Simulation summary

formula  space group  case  theory  remark  result  experimental value
Mg3Cd5O8  Pm  -  mBJ  -  direction-averaged hole mass mh (harmonic mean) 1.316 m₀  -
rhombohedral molybdenum(IV) sulfide  -  +1.6% uniaxial strain along [11-20]  r2SCAN+rVV10  -  direction-averaged hole mass mh (harmonic mean) 0.699 m₀; strain energy Es 2.869 meV atom⁻¹; applied uniaxial stress (σ > 0 for tension) 3.209 GPa  unstrained MoS2 (2H, P63/mmc): hole mass 0.8 m_e (in the basal plane, 20 K, ARPES)
CdSn2ZnO4  Imm2  at 3 GPa  DFT (LDA)  doubtful  direction-averaged hole mass mh (harmonic mean) 0.321 m₀  -
GeSiO4  Cmmm  +2% biaxial strain in the (001) plane  DFT (LDA)  -  direction-averaged hole mass mh (harmonic mean) 1.330 m₀; strain energy Es 9.443 meV atom⁻¹; half-trace of the in-plane stress tensor (compression negative) 8.480 GPa  -
HfZr2SiO8  Pmmm  -  DFT (PBEsol)  -  direction-averaged hole mass mh (harmonic mean) 2.444 m₀  -
Ba8Sb4OH2  I4/mmm  -  DFT (PBEsol)  -  direction-averaged hole mass mh (harmonic mean) 0.249 m₀  -
CaZnO2  R-3m  -  LAK  -  direction-averaged hole mass mh (harmonic mean) 0.929 m₀; total energy with respect to the I41/amd structure 23.20 meV atom⁻¹  -
cinnabar mercuric telluride  -  -  DFT (PBEsol)  -  direction-averaged hole mass mh (harmonic mean) 0.944 m₀  HgTe (zincblende, F-43m): hole mass 0.4 m_e (300 K)
SnSi4C5  I-4m2  -  GFN1-xTB (tight binding)  -  direction-averaged hole mass mh (harmonic mean) 0.795 m₀; VRH shear modulus G 119.7 GPa; Hill-averaged Young's modulus 298.4 GPa; elastic stiffness constant C11 409.1 GPa; elastic stiffness constant C12 57.39 GPa  -
zinc-blende GaP  F-43m  +1% biaxial strain in the (110) plane  GLLB-SC  -  direction-averaged hole mass mh (harmonic mean) 0.238 m₀  unstrained GaP (F-43m): hole mass 0.6 m_e (weighted average)
CdPO3  R3  -1.2% uniaxial strain along [0001]  DFT (LDA)  doubtful  direction-averaged hole mass mh (harmonic mean) 5.001 m₀  -
NbCl2Br2  Cm  -  DFT (PBE)  doubtful  direction-averaged hole mass mh (harmonic mean) 7.586 m₀  -
CdZnTe2  P-4m2  -  DFT (PBE)  -  direction-averaged hole mass mh (harmonic mean) 0.151 m₀  -
ZrSi2C3  P3m1  -  DFT (r2SCAN)  -  direction-averaged hole mass mh (harmonic mean) 0.196 m₀  -
BaAuTeF  P4/nmm  -  PW91  -  direction-averaged hole mass mh (harmonic mean) 0.389 m₀  -
B1 magnesia  -  -  WC  -  direction-averaged hole mass mh (harmonic mean) 0.838 m₀  -